r2SCAN gives Zr2FeNiSi2 in P-62m a shear modulus of 75 GPa and a Young's modulus of 193 GPa.
r2SCAN+rVV10 predicts that Tl3TmTe6 in Cm has a shear modulus of 17 GPa and a Young's modulus of 42 GPa.
r2SCAN gives Ti4Ta3V in Im-3m a shear modulus of 25 GPa and a Young's modulus of 70 GPa.
r2SCAN gives Th3Ir2AgGa3 in P-62m a shear modulus of 49 GPa and a Young's modulus of 129 GPa.
r2SCAN gives Cu2MnAl Heusler alloy in Fm-3m a shear modulus of 54 GPa and a Young's modulus of 142 GPa. In the lab, it shows a shear modulus of 50.9 GPa (300 K, Hill average of the elastic constants measured by Michelutti et al.) and a Young's modulus of 132.2 GPa (300 K, Hill average of the elastic constants measured by Michelutti et al.).
r2SCAN+rVV10 predicts that RbKPtC2 in P21/m has a shear modulus of 19 GPa and a Young's modulus of 51 GPa.
PBE gives Li2MnF5 in C2/c a shear modulus of 20 GPa and a Young's modulus of 52 GPa.
PBE gives MoCrCo2B6 in Amm2 a shear modulus of 176 GPa and a Young's modulus of 439 GPa.
r2SCAN gives C15 ZrIr2 a shear modulus of 132.5 GPa and a Young's modulus of 341 GPa.
r2SCAN predicts that LiTaS2 in R3m has a shear modulus of 63 GPa and a Young's modulus of 153 GPa.
PBE gives ReBeB in Pnma a shear modulus of 186 GPa and a Young's modulus of 460 GPa.
r2SCAN gives Lu2Pd2Pb in P4/mbm a shear modulus of 31.2 GPa and a Young's modulus of 84.4 GPa.
PBE predicts that ErMoB3 in P21/m has a shear modulus of 135 GPa and a Young's modulus of 325 GPa.
r2SCAN+rVV10 predicts that Pb3Ir2Te3 in R-3 has a shear modulus of 46 GPa and a Young's modulus of 117 GPa.
r2SCAN+rVV10 gives RbScZrO4 in P21/m a shear modulus of 37 GPa and a Young's modulus of 95 GPa.
PBE predicts that CrTiS2 in P-3m1 has a shear modulus of 71 GPa and a Young's modulus of 167 GPa.